Nd2Te3 (Pnma): calculated and measured properties

### Volume
| source | value | notes |
|---|---|---|
| expt. | 31.72 Å³/atom | 153 K, diffraction |
| revPBE | 33.81 Å³/atom | calculated |
| PBE0 | 32.69 Å³/atom | calculated |
| revPBE+D3 | 31.16 Å³/atom | calculated |
| BLYP | 35.41 Å³/atom | calculated |
| r2SCAN+D4 | 32.69 Å³/atom | calculated |
| rev-vdW-DF2 | 32.24 Å³/atom | calculated |
| DFT-PBEsol | 31.3 Å³/atom | calculated |
| DFT (LDA) | 30.5 Å³/atom | calculated |
| DFT-HSE06 | 32.65 Å³/atom | calculated |
| SCAN | 32.82 Å³/atom | calculated |
| DFT-PBE | 32.98 Å³/atom | calculated |
| BEEF-vdW | 33.59 Å³/atom | calculated |
| optB88-vdW | 32.88 Å³/atom | calculated |
| DFT-r2SCAN | 33.08 Å³/atom | calculated |

### Density
| source | value | notes |
|---|---|---|
| expt. | 7 g/cm³ | orthorhombic, 298 K |
| expt. | 6.94 g/cm³ | orthorhombic |
| HSEsol | 7.06 g/cm³ | calculated |
| r2SCAN+rVV10 | 6.86 g/cm³ | calculated |
| DFT-r2SCAN | 6.74 g/cm³ | calculated |